{"formula": "TiBrCl (100)", "sg": "P4/nmm", "case": "11.5 Å film", "xc": "DFT-PBE", "largest local spin magnetic moment μ_spin [μ_B]": 1.478}
{"formula": "Si2SeS3", "sg": "Cm", "xc": "PET-MAD-S 1.6+D3(BJ) (machine-learned potential)", "Voigt–Reuss–Hill shear modulus [GPa]": 7.14, "Young's modulus (Voigt–Reuss–Hill average) [GPa]": 18.59, "highest Γ-point phonon frequency of the simulation cell [1/cm]": 605.8, "ΔH_mix relative to SiSe2 (C2/c) and SiS2 (C2/c) [meV per atom]": 4.483, "Poisson's ratio (Hill)": 0.303}
{"formula": "HfZr5N8", "sg": "I-4", "xc": "HSE06@PBE", "computed E_gap [eV]": 2.72}
{"formula": "GeSc2SeTe3", "sg": "Imm2", "case": "(100) surface, 8.6 Å film", "xc": "PW91", "computed E_gap [eV]": 0.47}
{"formula": "cubic Na3Bi (110)", "case": "10.8 Å film", "xc": "DFT-r2SCAN", "conduction band minimum below the vacuum level [eV]": 3.10}
{"formula": "KNaMg2F6", "sg": "P4/mmm", "case": "Rb substituting for K, 1 in 4", "xc": "DFT-PBE", "remark": "doubtful: it includes the strain energy of another functional's geometry", "ΔE_sub [eV]": 0.23}
{"formula": "AlGa5Se3S3", "case": "point defect V_Ga^{0} (next to 1 Al, 2 S and 1 Se) in a sheet, 36-atom cell", "xc": "DFT-PBEsol", "thickness excluding van der Waals radii [Å]": 3.698, "average displacement of first-nearest-neighbor atoms away from the defect site [Å]": -0.413, "max. displacement of host atoms [Å]": 1.016}
{"formula": "In5GaN6", "sg": "P3m1", "case": "point defect V_In^{0} (site 2 of 5), 36-atom cell", "xc": "DFT-HSE06", "total magnetic moment per cell [μ_B]": 3, "largest local spin magnetic moment μ_spin [μ_B]": 0.632}
{"formula": "AlInGa4N6", "sg": "Cmm2", "xc": "rVV10", "highest Γ-point phonon frequency of the simulation cell [1/cm]": 732.1}
{"formula": "B2 CoTi (110)", "sg": "Pm-3m", "case": "8.4 Å film", "xc": "DFT-r2SCAN", "remark": "doubtful", "magnetic moment [μ_B/atom]": 0.14}
{"formula": "InTe", "sg": "P-6m2", "case": "two-dimensional structure, 1 layer", "xc": "PBE+D3(BJ)", "computed lowest direct band-gap energy E_dir [eV]": 1.668, "observed": "InTe (P63/mmc): band gap = 1.8 eV (film, 2 layers, scanning tunnelling spectroscopy)"}
{"formula": "SrGaAl2As (11-20)", "sg": "P3m1", "case": "4.2 Å film", "xc": "DFT (LDA)", "conduction band minimum below the vacuum level [eV]": 3.42}
{"formula": "SiO2 (10-10)", "sg": "R32", "case": "4.6 Å film", "xc": "DFT-PBE", "IP [eV]": 7.08, "observed": "SiO2 (amorphous): ionisation energy = 9.4 eV"}
{"formula": "PtCuAsS2", "sg": "Cmc21", "case": "point defect Sb_Pt, 1 in 6", "xc": "revPBE", "average DOS within approximately ±0.4 eV of the Fermi level [states/eV per atom]": 0.222}
{"formula": "Sn2GeSi5", "sg": "Pm", "xc": "DFT (LDA)", "volume [A^3/atom]": 23.1}
{"formula": "wurtzite MgSe (11-20)", "sg": "P63mc", "case": "10.5 Å film", "xc": "DFT-PBEsol", "conduction band minimum below the vacuum level [eV]": 3.50}